crystal	symmetry	system	method	result	experiment
ScCu5Ga7	#5	neutral interstitial C atom, 26-atom simulation cell	r²SCAN+D3(BJ)-ATM	mean density of states in a window of roughly ±0.4 eV centred on E_F 0.251 states/eV per atom	-
MnB2	P6/mmm	-	DFT (PBEsol)	mean density of states in a window of roughly ±0.4 eV centred on E_F 0.270 states/eV per atom; highest spin moment of any atom 2.177 Bohr magnetons	ordered moment = 2.6 μB (for Mn, by neutron diffraction)